Simulation summary

| Crystal | Space group | expt. | Functional | Volume [Å³/atom] |
|---|---|---|---|---|
| Tl4PbTe3 | I4/mcm | volume 31.96 Å³/atom (diffraction) | B3LYP | 37.0 |
| Co2Al5 | P6_3/mmc, #194 | volume 13.67 Å³/atom (diffraction) | r2SCANh | 13.3 |
| L21 Ni2TiGa | - | volume 12.71 Å³/atom (diffraction) | PBE+D3 | 12.3 |
| potassium telluride | Fm-3m, #225 | volume 45.15 Å³/atom (diffraction) | AM05 | 45.6 |